First-principles data

According to PBEsol+D3, orthorhombic KAgF2 (Pmma) has a volume of 16 Å³/atom. At the SevenNet-l3i5 (machine-learned potential) level, tetragonal Ca3HfTiO7 (I4mm) (at 8 GPa) shows a volume of 13 Å³/atom. At the PET-OMat-S (machine-learned potential) level, BaLa2Ir (R-3m) shows a volume of 41 Å³/atom. At the rVV10 level, triclinic C4H6Cl10Ge4 (P-1) (under uniaxial strain of -1% in the [010] direction) shows a volume of 19 Å³/atom. According to DFT (PBEsol), orthorhombic VFeCoNi (Pmmm) (at 3 GPa) (remark: doubtful) has a volume of 11 Å³/atom. According to r2SCAN+D3(BJ), monoclinic Zr4SnTe10 (C2/m) has a volume of 31 Å³/atom. According to r2SCAN meta-GGA, tetragonal LuSF (P4/nmm) has a volume of 15 Å³/atom. When LuSF (R-3m) is measured, the volume is 18.72 Å³/atom (diffraction). According to PET-MAD-S 1.6+D3(BJ) (machine-learned potential), orthorhombic MgAg2SnTe4 (Ama2) has a volume of 33 Å³/atom. At the EAM (force field) level, monoclinic Co3PdNi2 (P2/m) shows a volume of 12 Å³/atom. According to r2SCAN meta-GGA, orthorhombic ordered Sn0.5Si0.5N (Ima2) (at 5 GPa) has a volume of 12 Å³/atom. At the HSE06+D3 level, C6F8O4 (P-1) shows a volume of 12 Å³/atom. At the DFT (PBEsol) level, orthorhombic Hf2ZrNi4Ge2Si2 (Immm) shows a volume of 14 Å³/atom. According to DFT (PBEsol), tetragonal KLiWO4 (I-4) has a volume of 19 Å³/atom. According to PET-MAD-S 1.6 (machine-learned potential), CrB-type MoB ((100) in-plane biaxial strain of +0.5%) has a volume of 10 Å³/atom. Measurements on unstrained MoB (I41/amd) find a volume of 10.23 Å³/atom (diffraction). At the SevenNet-0 (machine-learned potential) level, Sc8BiSbTe6 (Fmm2) (+2% uniaxial strain along [010]) shows a volume of 26 Å³/atom. At the optB88-vdW level, wolframite-type FeWO4 ((001) in-plane biaxial strain of +0.75%) shows a volume of 11 Å³/atom. Experiment gives unstrained FeWO4 (P2/c) a volume of 11.66 Å³/atom (diffraction). At the r2SCAN meta-GGA level, tetragonal AuZnAs (P-42m) shows a volume of 19 Å³/atom. According to vdW-DF-cx, tetragonal PbHfN2 (P4/nmm) has a volume of 16 Å³/atom. At the SCAN+rVV10 level, tetragonal Cs5AuO2Se (P4/mmm) shows a volume of 37 Å³/atom. At the r2SCAN meta-GGA level, monoclinic Sr2Bi2O2Se3 (C2/m) ((001) in-plane biaxial strain of -3%) shows a volume of 24 Å³/atom. In the lab, unstrained Sr2Bi2O2Se3 (P21/c) shows a volume of 24.33 Å³/atom (295 K, diffraction). At the DFT (PBEsol) level, orthorhombic SrIrNi (Imma) (under uniaxial strain of -1.6% in the [100] direction) shows a volume of 17 Å³/atom. At the DFT (PBEsol) level, orthorhombic ordered Cd0.5Hg0.5S0.5Se0.5 (Ima2) ((001) in-plane biaxial strain of +2%) shows a volume of 27 Å³/atom. At the r2SCAN meta-GGA level, tetragonal BaCoO2 (P4/nmm) (remark: not the ground state) shows a volume of 15 Å³/atom. Measurements on BaCoO2 (P3121) find a volume of 16.62 Å³/atom (diffraction). According to rVV10, triclinic C18H10F2N2Se4 (P-1) has a volume of 11 Å³/atom.